{"compound": "1T-CoSe2", "method": "the learned potential PET-OMATPES, at its own relaxed structure and not DFT's", "volume in a learned potential, at its own relaxed structure [Å³ per atom]": 18.05, "formation energy in a learned potential, at its own relaxed structures [eV per atom]": -0.307, "energy above rivals in a learned potential, at its own relaxed structures [meV per atom]": 30, "experiment": "CoSe2 (Pa-3): volume 16.76 Å³/atom (diffraction); CoSe2 (phase not stated): formation enthalpy -118.4 kJ/mol (298.15 K, direct synthesis calorimetry)"}